Calculated properties

- cubic perovskite strontium manganite, double counting: following, kelvin: 600: PBEsol+DMFT at 600 K, paramagnetic DMFT band gap in the paramagnetic phase 1.4 eV, largest persistent on-site moment along one axis in the paramagnetic DMFT solution 2.9 Bohr magnetons, largest DMFT instantaneous on-site magnetic moment (z component) 3.12 Bohr magnetons; vs experiment: SrMnO3 (4H hexagonal perovskite, P63/mmc): band gap = 2.5 eV (film, UV-Vis transmission)
- Ca₂ScAlO₅ (space group Cc, no. 9): r²SCAN magnetic moment 0.00 Bohr magnetons per atom
- (AsBr₃)₂(As₄O₄Se₂) (space group C2, no. 5): r2SCAN+D4 atomic volume 29.8 A^3/atom
- LaSb(BO₃)₂ (space group P1̄, no. 2): PBE atomic volume 13.7 A^3/atom
- TlBiInF7 (space group Cm): r2SCAN+rVV10 magnetic moment 0.00 Bohr magnetons per atom
- BaNi₂(PO₄)₂ (space group R3̄, no. 148): r²SCAN largest atomic magnetic moment 1.68 Bohr magnetons, magnetic polarization J 0.00 T, energetic preference for ferromagnetism over the lowest-lying alternative ordering -9 meV per magnetic atom; vs experiment: ordered moment = 2 μB (for Ni, 4.2 K, neutron diffraction)
- BaPbCo₂O₆ (space group P312, no. 149): r2SCAN+U atomic volume 14.8 A^3/atom
- NaLiB₂O₄ (space group R3, no. 146): r2SCAN+rVV10 bulk elastic modulus 56 GPa
- Hf₃N₃SeCl (space group R3̄m, no. 166): r2SCAN+rVV10 volumetric mass density 9.19 g/cc, energy above the lowest-energy combination of other phases 10 meV per atom, cohesion energy 6.84 eV atom⁻¹
- Hf3Ta3Pt7Sn7 (space group R3): PBE volumetric mass density 12.30 g/cc, energy above the lowest-energy combination of other phases 44 meV per atom, cohesion energy 5.89 eV atom⁻¹, N(EF) 0.62 per eV per atom
- Li₅Ir₂Ga₃ (space group R3̄m, no. 166): r²SCAN volumetric mass density 7.72 g/cc, cohesion energy 3.50 eV atom⁻¹, N(EF) 0.28 per eV per atom
- Na₂CoO₃ (space group Cmcm, no. 63): HSE06 calculated lowest direct bandgap 3.10 eV, volumetric mass density 2.66 g/cc
- Sr₂MnSbO₆ (space group I4/mmm, no. 139): r²SCAN largest atomic magnetic moment 3.26 Bohr magnetons, magnetic polarization J 0.37 T, energetic preference for ferromagnetism over the lowest-lying alternative ordering 23 meV per magnetic atom
- BiMnSe₂Br (space group C2/m, no. 12): r2SCAN+rVV10 calculated lowest direct bandgap 1.51 eV
- BeClF (space group Cc): r2SCANh magnetic moment 0.00 Bohr magnetons per atom
- TlNiCl₃ (space group Pm3̄m, no. 221): r2SCAN+U atomic volume 22.7 A^3/atom
- Mn3Fe2O8 (space group C2/m): r2SCAN+U volumetric mass density 4.78 g/cc, energy above the lowest-energy combination of other phases 66 meV per atom
- NH₂Se₂Br₂ (space group P1̄, no. 2): r2SCAN+D4 enthalpy of formation -0.11 eV atom⁻¹
- L21 ScCo₂Ge: r²SCAN enthalpy of formation -0.41 eV atom⁻¹
- LiSmO₂ (space group P2₁/c, no. 14): r²SCAN (remark: 4f levels left out) calculated energy gap 4.21 eV
- AcTiO₃ (space group R3̄c, no. 167): r²SCAN atomic volume 12.9 A^3/atom
- VN₂Cl₂ (space group Immm, no. 71): r2SCAN+rVV10 magnetic moment 0.00 Bohr magnetons per atom
- TlAgTe (space group P63/mmc): r2SCAN+rVV10 atomic volume 29.2 A^3/atom; vs experiment: TlAgTe (Pnma): volume = 27.44 Å³/atom (diffraction)
- HgTl₂SiPo₄ (space group I4̄2m, no. 121): r2SCAN+rVV10 atomic volume 33.1 A^3/atom
- RbFeZnAs₂ (space group I4̄m2, no. 119): r2SCAN+rVV10 volumetric mass density 5.10 g/cc, energy above the lowest-energy combination of other phases -23 meV per atom, cohesion energy 3.14 eV atom⁻¹
- K₃NbH₆ (space group P2₁/c, no. 14): r²SCAN enthalpy of formation -0.15 eV atom⁻¹
- platinum tetrafluoride (PtF₄) (space group Cmce, no. 64): r2SCAN+rVV10 shear modulus μ 21 GPa, Young's modulus (Y) 57 GPa
- Mg₃Fe₂H₁₄ (space group P4̄, no. 81): r²SCAN magnetic moment 0.00 Bohr magnetons per atom
- Na3As-type lithium phosphide: r²SCAN high-frequency dielectric constant ε∞ (r2SCAN) 6.08
- ZnFe₂TcO₆ (space group R3, no. 146): r²SCAN atomic volume 10.4 A^3/atom
- NaAlB₂O₅ (space group P2₁, no. 4): r²SCAN magnetic moment 0.00 Bohr magnetons per atom
- sodium indate (NaInO₂) (space group R3̄m, no. 166): r²SCAN atomic volume 12.4 A^3/atom